DFT results

ScIrZn$_2$ (I4/mmm) by vdW-DF3-opt1 → mean density of states in a window of roughly ±0.2 eV centred on E$_F$ 0.346 states/eV per atom, average electron speed at the Fermi level 6.659 10⁵ m/s
HfAuAgZn (F$\bar{4}$3m) by PBEsol+SOC → calculated electronic band gap 0.00 eV
SiSn (R$\bar{3}$m), -0.5% uniaxial strain along [0001] by MACE-MPA-0 (machine-learned potential) → energy difference ΔE with respect to the unstrained lattice 0.177 meV atom⁻¹, axial stress under uniaxial loading (tensile positive) -0.422 GPa
La$_3$P$_2$Te (Immm) by MACE-MPA-0 (machine-learned potential) → bulk modulus B 64 GPa
TiHfZr2 (Cmmm) by PET-MAD-S 1.6 (machine-learned potential) → lowest Γ-point phonon frequency excluding acoustic modes (imaginary reported as negative) 59.94 cm⁻¹
CsNaZnS$_2$ (C2/c) by DSH → calculated minimum direct band gap 4.599 eV
GaBNAs (P$\bar{6}$m2) by rev-vdW-DF2 (remark: without LO-TO splitting) → highest optical phonon frequency at Γ 904 cm⁻¹
Ag$_2$Ga$_2$S$_3$Te (C2), -1.5% biaxial strain in the (010) plane by revPBE0 (remark: without LO-TO splitting) → highest optical phonon frequency at Γ 350 cm⁻¹
FrOsF$_6$ (R$\bar{3}$m) by r²SCAN → calculated electronic band gap 2.15 eV
Ag$_2$CuZn (P4mm) by PET-MAD-S 1.6 (machine-learned potential) → mean atomic volume 15.0 A^3/atom
WRu$_2$Cu (Fm$\bar{3}$m) by LDA → mean density of states in a window of roughly ±0.2 eV centred on E$_F$ 1.042 states/eV per atom, average electron speed at the Fermi level 3.255 10⁵ m/s
InGaN$_2$ (R3m), +2% biaxial strain in the (0001) plane, other dimensions held by GFN1-xTB (tight binding) → energy difference ΔE with respect to the unstrained lattice 7.174 meV atom⁻¹, average in-plane stress (tensile positive) 3.638 GPa
Al4InNPAs3 (Cm) by PET-MAD-S 1.6 (machine-learned potential) → lowest Γ-point phonon frequency excluding acoustic modes (imaginary reported as negative) 78.29 cm⁻¹
rhombohedral KNbO3 (R3m), +1% biaxial strain in the (10-10) plane, other dimensions held by r²SCAN → ⟨d$_{NN}$⟩ 2.063 Å, shortest O–neighbor distance in the first coordination shell 1.885 Å, distance from oxygen to the furthest atom in its first coordination sphere 2.184 Å
ThOsH$_6$ (R$\bar{3}$m), +2% biaxial strain in the (10-10) plane by r2SCAN+rVV10 → calculated electronic band gap 2.33 eV
RhAg$_4$ (I4/m) by AM05 → mean atomic volume 15.9 A^3/atom
wurtzite-derived Mg$_2$PN$_3$, +2% biaxial strain in the (100) plane, other dimensions held by r²SCAN → ⟨d$_{NN}$⟩ 1.790 Å, shortest N–neighbor distance in the first coordination shell 1.623 Å, distance from nitrogen to the furthest atom in its first coordination sphere 1.708 Å
Ba$_3$CaS$_4$ (P4/mmm), on the lattice of Ba3CaSe4 by r2SCAN+D3(BJ) → average high-frequency dielectric constant 4.252, long-wavelength index of refraction (isotropic average) 2.062, linear birefringence (e-ray index minus o-ray index) 0.001
Cs$_2$K$_2$Cd$_2$Te$_3$Se (C2) by GGA-PBEsol → electron effective mass 0.15 m_0
Sc$_2$In$_2$AlN$_5$ (R3m) by GGA-PBEsol → lowest Γ-point phonon frequency excluding acoustic modes (imaginary reported as negative) 83.83 cm⁻¹
TiW2C2 (Immm) by r2SCAN+D3(BJ) → calculated electronic band gap 0.00 eV
CdGa$_2$SnO$_6$ (P$\bar{3}$m1) by rVV10 → lowest Γ-point phonon frequency excluding acoustic modes (imaginary reported as negative) 54.67 cm⁻¹
RuPt$_2$Zn (P4/mmm) by LDA → enthalpy of formation -0.07 eV/atom
Al2GaInN4 (Cm) by PET-OMAD-S (machine-learned potential) → enthalpy of formation -0.83 eV/atom
In$_4$AuSb$_5$ (Imm2) by r2SCAN+SOC → mean density of states in a window of roughly ±0.2 eV centred on E$_F$ 0.445 states/eV per atom
ceria (CeO$_2$) (Fm$\bar{3}$m), +0.5% biaxial strain in the (111) plane by HSE06 → mean atomic volume 13.1 A^3/atom [lab value: unstrained CeO2 (Fm-3m): volume 13.19 Å³/atom (295 K, diffraction)]
LiTlSSe (I2$_1$2$_1$2$_1$) by r²SCAN → hole eff. mass (directional harmonic avg.) 0.490 m_0
Li$_2$NaTa$_3$O$_9$ (P$\bar{3}$m1) by LDA → enthalpy of formation -2.93 eV/atom
Y$_3$Ag$_4$InSe$_8$ (C2/m) by GGA-PBEsol → calculated electronic band gap 0.42 eV
Ti2TaW3 (P3m1) by TASK → mean density of states in a window of roughly ±0.2 eV centred on E$_F$ 0.860 states/eV per atom
BaAuZn2Ga (Imm2), at 2 GPa by GGA-PBEsol → mean atomic volume 21.0 A^3/atom
Mn$_2$OsSn (F$\bar{4}$3m) by HSE06 → mean atomic volume 16.1 A^3/atom